DFT results

- BeCdZn3Se5 (space group Imm2): optPBE-vdW direction-averaged hole mass mh (harmonic mean) 0.261 mₑ
- ordered Cd0.5Zn0.5SiSb2 (space group I-4): SevenNet-l3i5 (machine-learned potential) cell volume per atom 29.6 Å³/atom
- PdNiMnSe6 (space group P312): DFT (PBEsol) (remark: not the ground state) density of states N(E) averaged over approximately EF ± 0.2 eV 0.375 states/eV per atom, degree of spin polarisation around EF 12.71 %, maximum spin magnetic moment on a single atom 3.262 μB
- LaIr2B2 (space group Fddd): DFT (PBEsol) ρ(300 K) 45.0 uOhm cm
- NiO (nickel oxide) (space group P3m1): DFT (PBEsol) net magnetic moment μ 0.86 Bohr magnetons per atom
- YLaSiSe (space group R3m), at the lattice parameters of LaYGeSe: DFT (r2SCAN) density of states N(E) averaged over approximately EF ± 0.2 eV 0.201 states/eV per atom, average electron speed at the Fermi level 3.672 10⁵ m/s, polarization-averaged intraband plasma energy 1.564 eV, basal-plane Drude plasma energy ħω_p 1.633 eV, free-carrier plasma energy in the c direction 1.415 eV, directionally averaged resistivity–mean free path product 89.59 10⁻¹⁶ Ω m²
- NbTiK2O6 (space group Fm-3m): DFT (PBEsol) cell volume per atom 12.3 Å³/atom
- RhRuP (space group F-43m): SCAN cell volume per atom 13.9 Å³/atom
- scheelite-type scandium vanadate, biaxial ε∥ = -1%, (110) plane: DFT (r2SCAN) (remark: without LO-TO splitting) maximum zone-center phonon frequency (no LO-TO splitting) 848 cm⁻¹ [experiment: unstrained ScVO4 (I41/a): highest zone-centre phonon = 826.1 cm⁻¹ (powder, Raman)]
- GaTe (gallium telluride) (space group Fmm2): rev-vdW-DF2 density of states N(E) averaged over approximately EF ± 0.2 eV 0.016 states/eV per atom
- SnIrTiLi (space group F-43m): mBEEF formation enthalpy -0.81 eV atom⁻¹
- BaGeF6 (barium hexafluorogermanate) (space group R-3): hybrid DFT (HSE06) calculated minimum vertical band gap 8.830 eV, Hill shear modulus 7.33 GPa, VRH Young's modulus 11.36 GPa, elastic stiffness constant C11 11.76 GPa, elastic stiffness constant C12 -8.71 GPa, elastic stiffness constant C13 1.51 GPa
- ordered LaIn0.5Al0.5 (space group Fm-3m): rMS-RPBEl density of states N(E) averaged over approximately EF ± 0.2 eV 0.429 states/eV per atom, average electron speed at the Fermi level 4.283 10⁵ m/s
- cubic double perovskite MnSr2TeO6: DFT (PBEsol) (remark: not the ground state) bulk modulus K 140 GPa
- CdIn2Te4 (cadmium indium telluride) (space group I4/m): DFT (PBEsol) (remark: without LO-TO splitting) maximum zone-center phonon frequency (no LO-TO splitting) 186 cm⁻¹ [experiment: CdIn2Te4 (I-42m): highest zone-centre phonon = 169 cm⁻¹ (infrared reflectivity)]
- PdSr2Ba2 (space group P4/mmm): DFT (r2SCAN) density 3.787 g/cm³, ⟨dNN⟩ 3.373 Å, unit-cell parameter a 6.207 Å, lattice constant c 6.332 Å, average of the 6 shortest interatomic distances from the Pd site 3.124 Å
- Zn2SnTe2Se2 (space group P2), at 6 GPa: DFT (PBEsol) wavenumber of the lowest-lying optical phonon at the Brillouin zone centre (negative if imaginary) 40.47 cm⁻¹
- diamond (carbon), sheared by +1.12% between the [001] and [110] axes: DFT (r2SCAN) ⟨dNN⟩ 1.534 Å, shortest bond length from C to its first coordination sphere 1.534 Å, longest C–neighbour distance in the first coordination sphere 1.549 Å
- HgCd2S3 (space group Cmc21): DFT (r2SCAN) (remark: without LO-TO splitting) maximum zone-center phonon frequency (no LO-TO splitting) 293 cm⁻¹
- Mg6S5 (space group C2/m): DFT (PBEsol) bulk modulus K 66 GPa
- PbSrSO6 (space group P312), at the lattice parameters of SrGeSO6: DFT (PBEsol) calculated minimum vertical band gap 2.884 eV
- ordered NaAlS1.5Te0.5 (space group C2): vdW-DF3-opt2 effective mass of electrons 0.26 mₑ
- BeMg2Te3 (space group Cc): MACE-MPA-0 (machine-learned potential) wavenumber of the lowest-lying optical phonon at the Brillouin zone centre (negative if imaginary) 48.78 cm⁻¹
- V2InLuO8 (space group I-4): r²SCAN+D3(BJ)-ATM highest Γ-point phonon frequency of the simulation cell 839.3 cm⁻¹, alloy formation enthalpy from the I41/a parent compounds LuVO4 and InVO4 2.863 meV atom⁻¹